Cs2AgGaCl6 (Fm-3m, #225) by PBE => mean atomic volume 28.5 Å3/atom
Mg3Al2N4 (C2/c, #15), uniaxial strain ∥ [001]: -1.5% by PBE => longest Al–neighbour distance in the first coordination sphere 1.949 Å, average lateral strain 0.407 %
ThFe2 (Fd-3m, #227), under 3 GPa by PBEsol => magnetization M 0.91 Bohr magnetons per atom
AgInCuSn (Pm, #6), uniaxial strain ∥ [001]: -1% by PBEsol => a-axis lattice constant 5.523 Å, lattice parameter b 4.246 Å, c 6.648 Å, mass density 8.629 g/cm³, nearest-neighbor distance averaged over all atoms 2.699 Å, shortest Ag–neighbor distance in the first coordination shell 2.674 Å
SnSi2Ge3 (I-4m2, #119) by r²SCAN => hole effective mass (harmonic mean over directions) 0.078 m₀
rhombohedral BiAlO3 (R3c, #161) by MACE-MPA-0 (machine-learned potential) => mean atomic volume 11.6 Å3/atom
InAgSi2O6 (I-42m, #121) by PBE => mean atomic volume 9.5 Å3/atom
MnFe7B4 (Cmm2, #35), (001) in-plane biaxial strain of +2.4% by PBE => mean density of states in a window of roughly ±0.4 eV centred on EF 0.869 states/eV per atom, spin polarization near the Fermi level -5.67 %, largest local magnetic moment (spin contribution) 1.895 μB
In2PI (P-6m2, #187), under 1 GPa by rev-vdW-DF2 (remark: doubtful: the gap is so narrow that the bands may be inverted) => electron band mass 0.58 m₀
BaPbSn2O6 (I-42m, #121), (001) in-plane biaxial strain of -3% by PBE => computed band-gap energy 1.34 eV
TiTa2AlCo8 (P3m1, #156) by PBEsol => formation energy per atom -0.30 eV per atom
NiAs-type CrSb, NM calculation by PW91 (remark: doubtful: it includes the strain energy of another functional's geometry) => energy difference ΔE relative to the ferromagnetically initialised solution 602.6 meV per Cr atom
PbNbAsO6 (P312, #149) by PBE => C13 53.24 GPa, C33 103.8 GPa, C44 34.41 GPa, ν_VRH 0.325, longitudinal sound velocity vl (polycrystalline) 4.960 km s⁻¹, polycrystalline transverse sound velocity 2.527 km s⁻¹
GaAl2SbAs2 (I-4m2, #119) by r2SCAN+D3(BJ) => mean atomic volume 24.6 Å3/atom
PbHgSe2 (P-6m2, #187), under 0.5 GPa by PBE+D3(BJ) => mean atomic volume 33.1 Å3/atom
Pd3Nb2Se8 (Pbam, #55), under 1.5 GPa by PBEsol => longest Pd–neighbour distance in the first coordination sphere 2.521 Å, volumetric strain -5.060 %
PtCu2Al (R-3m, #166) by PBEsol => computed band-gap energy 0.00 eV
AlN (P-6m2, #187), initialized in the P-6m2 phase by PBE (remark: doubtful: it includes the strain energy of another functional's geometry) => formation energy per atom -0.92 eV per atom; vs expt.: AlN (P63mc): formation enthalpy = -318 kJ/mol, or -1.65 eV/atom (298 K, Kubaschewski thermochemical tables)
NbWV2S8 (P-6m2, #187), FM ordering by PBE+D3(BJ) => a-axis lattice constant 3.185 Å, c 23.60 Å, mass density 5.087 g/cm³, nearest-neighbor distance averaged over all atoms 2.390 Å
cubic perovskite KGeI3 by TPSS => electron band mass 0.10 m₀
CaAl2HfO6 (P4/mmm) by LAK => electron band mass 0.63 m₀
ordered Hf0.5Zr0.5GeO4 (I-4, #82), uniaxial strain ∥ [110]: +1% by PBE (remark: doubtful) => electron band mass 0.80 m₀
NbMoS3Se (P3m1, #156), under 1.5 GPa by rev-vdW-DF2 => mean atomic volume 19.0 Å3/atom
GeSi5 (P3m1, #156), in the unit cell of SnSi5 by PW91 => computed band-gap energy 0.70 eV